| formula | space group | case | theory | result | lab value |
|---|---|---|---|---|---|
| MnSrBr₄ | #10 | - | PBEsol+DMFT at 600 K | magnetic-ion share of the DOS at whichever edge of that gap has the smaller share 0.0 % | - |
| Co2Al2Si | P-3m1 | - | DFT-r2SCAN | cell volume per atom 12.7 Å³ per atom | - |
| MnYbSi | #62 | - | DFT-r2SCAN | cell volume per atom 19.1 Å³ per atom | volume 17.87 Å³/atom (diffraction) |
| AlMgCsCl₆ | #149 | - | r²SCAN+rVV10 | theoretical E_g 5.65 eV | - |
| SiS₂ | #14 | - | rev-vdW-DF2 | net magnetization 0.00 Bohr magnetons per atom | - |
| Ta₃Y₂Si₂B₂ | #14 | - | DFT-PBE | enthalpy of formation -0.54 eV per atom | - |
| rhombohedral NbNaO₃ | #161 | - | r²SCAN+U | cell volume per atom 12.0 Å³ per atom | volume 11.93 Å³/atom (84 K, diffraction) |
| VSnCsSe₄ | #4 | - | r²SCAN+rVV10 | enthalpy of formation -0.87 eV per atom | - |
| TiLi₂O₃ | #151 | - | DFT-r2SCAN | enthalpy of formation -2.86 eV per atom | TiLi2O3 (C2/c): formation enthalpy -1671 kJ/mol, or -2.886 eV/atom (298.15 K, National Bureau of Standards selected value) |
| Er₂CaO₄ | #62 | - | DFT-r2SCAN | enthalpy of formation -3.71 eV per atom | - |
| FeSbO₄ | #109 | transition: Néel | r²SCAN+U fit to orders, Monte Carlo | antiferromagnetic ordering temperature T_N by total-energy mapping 179 K | - |
| ordered Ta₀.₅Nb₀.₅N | #187 | - | DFT-r2SCAN | enthalpy of formation -1.34 eV per atom | - |
| V₃TiLi₂O₈ | #166 | - | DFT-r2SCAN | maximum local moment m_max 1.24 μ_B; J_s 0.00 T; min(E_non-FM) − E_FM -5 meV per magnetic atom | - |
| NaLiBa2F6 | I4/m | - | DFT-r2SCAN | cell volume per atom 13.8 Å³ per atom | - |
| Li2BeZnSb2 | I-42d | - | DFT-r2SCAN | enthalpy of formation -0.39 eV per atom | - |
| Sc₂Mg₃Si₃O₁₂ | #122 | - | DD-r²SCANH | theoretical E_g 8.59 eV | - |
| PtAg₂Br₆ | #148 | - | rev-vdW-DF2 | theoretical E_g 0.90 eV | - |
| ZnOs₂Zr | #225 | - | DFT-r2SCAN | enthalpy of formation -0.01 eV per atom | - |
| KClO₄ | #88 | - | DFT-PBE | enthalpy of formation -0.62 eV per atom | KClO4 (orthorhombic, Pnma): formation enthalpy -433.5 kJ/mol (298 K) |
| HfVFe2 | Fm-3m | - | DFT-PBEsol | net magnetization 0.23 Bohr magnetons per atom | - |
| TcCdI₂Cl₄ | #2 | - | HSE06+D3 | cell volume per atom 26.7 Å³ per atom | - |
| Cu₃SbS₄ | #31 | - | DFT-r2SCAN | enthalpy of formation -0.30 eV per atom | Cu3SbS4 (I-42m): formation enthalpy -200 kJ/mol, or -0.259 eV/atom (298 K, EMF) |
| Ni₆SbTe₂ | #107 | - | DFT-r2SCAN | density 8.89 g/cm3; E_coh per atom 4.02 eV per atom; density of states at the Fermi level 0.63 per eV per atom | - |
| CsRuTeO6 | Imma | - | r²SCAN+rVV10 | net magnetization 0.00 Bohr magnetons per atom | - |
| ordered BaMg₀.₅Zn₀.₅Ge | #115 | - | DFT-r2SCAN | density 5.13 g/cm3; energy relative to the most stable decomposition products 35 meV/atom; E_coh per atom 3.09 eV per atom; density of states at the Fermi level 0.11 per eV per atom | - |
| TaBiRb₂O₆ | #225 | - | DFT-HSE06 | enthalpy of formation -1.80 eV per atom | - |
| Ra₂P₂PoS₅ | #2 | - | r²SCAN+D4 | enthalpy of formation -1.22 eV per atom | - |
| PbF3 | R-3m | - | DFT-r2SCAN | density 7.45 g/cm3; energy relative to the most stable decomposition products 49 meV/atom; E_coh per atom 3.63 eV per atom | - |
| Rb2NaGaBi2 | Ibam | - | DFT-HSE06 | theoretical E_g 0.71 eV | - |
| NaO | #64 | - | DFT-PBE | bulk modulus 45 GPa | - |
| CrNiF₅ | #15 | - | r²SCAN+U | enthalpy of formation -2.65 eV per atom | - |
| Rb2LiLuSb2 | P-4m2 | - | DFT-HSE06 | theoretical direct gap E_g^dir 2.31 eV | - |